FeCo3Pt in P21/m, at 4 GPa
functional: EAM (force field)
volume: 11 Å³ per atom

chalcopyrite zinc tin arsenide
functional: r2SCAN
volume: 25 Å³ per atom
experimental value: volume = 25.04 Å³/atom (diffraction)

Nb-Sn compound NbSn in I4/mmm, no. 139
functional: rVV10
volume: 24 Å³ per atom

USn3 in P4/mmm, +4.5% biaxial strain in the (110) plane
functional: SevenNet-0 (machine-learned potential)
volume: 26 Å³ per atom
experimental value: unstrained USn3 (Pm-3m): volume = 24.75 Å³/atom (diffraction)

yttrium hafnium zirconium oxide (Y$_{4}$Hf$_{3}$Zr$_{3}$O$_{18}$) in Cm, no. 8
functional: BEEF-vdW
volume: 14 Å³ per atom

Cu2ZnGaTe4 in Ama2
functional: PBEsol
volume: 26 Å³ per atom

InSe (indium monoselenide) in C2/m, no. 12
functional: HSE06+D3
volume: 28 Å³ per atom

VGe$_{2}$ (vanadium digermanide) in Fddd, no. 70
functional: r2SCAN
volume: 16 Å³ per atom

Ag-Cu-Al compound Ag$_{2}$CuAl$_{5}$ in Cmmm, no. 65, -2.25% biaxial strain in the (010) plane
functional: EAM (force field)
volume: 16 Å³ per atom

tungsten silicide (WSi) in P2$_{1}$3, no. 198
functional: MACE-MPA-0 (machine-learned potential)
volume: 15 Å³ per atom

ZnS (zinc sulfide) in P3m1, no. 156
functional: Stillinger-Weber (force field)
volume: 20 Å³ per atom
experimental value: ZnS (8-layer polytype, P63mc): volume = 19.71 Å³/atom (diffraction)

UAs in Pm-3m
functional: r2SCAN
volume: 22 Å³ per atom
experimental value: UAs (Fm-3m): volume = 23.96 Å³/atom (diffraction)

Al$_{3}$B$_{5}$N$_{5}$As$_{3}$ in P3m1, no. 156
functional: SCAN+rVV10
volume: 11 Å³ per atom

WZ indium arsenide
functional: MACE-MPA-0 (machine-learned potential)
volume: 30 Å³ per atom
experimental value: InAs (F-43m): volume = 27.79 Å³/atom (diffraction)

Mn3AlB4 in Pmmm, -1% biaxial strain in the (001) plane
functional: PBEsol
volume: 8 Å³ per atom

C10H34N4Li2O22P4 in P-1
functional: HSE06+D3
volume: 8 Å³ per atom

CsKInBi in R3m, at 2 GPa
functional: PBEsol
volume: 37 Å³ per atom

Mo$_{2}$NbS$_{3}$Se$_{3}$ in Cm, no. 8
functional: GFN1-xTB (tight binding)
volume: 18 Å³ per atom

Hg-Sn-Bi compound HgSnBi in I4mm, no. 107
functional: MACE-MPA-0 (machine-learned potential)
volume: 29 Å³ per atom

HfW$_{2}$S$_{5}$Te in Cm, no. 8
functional: rev-vdW-DF2
volume: 21 Å³ per atom

TiHfMn4 in P-3m1
functional: HSE03
volume: 13 Å³ per atom

Sr$_{3}$Sb$_{2}$O$_{8}$ in R$\bar{3}$m, no. 166, +2% biaxial strain in the (0001) plane
functional: PBEsol
volume: 16 Å³ per atom

TaTi2Se6 in C2/m, -1.2% biaxial strain in the (001) plane
functional: rVV10
volume: 23 Å³ per atom

NiAuIn in Imma, +1.6% uniaxial strain along [010]
functional: r2SCAN
volume: 18 Å³ per atom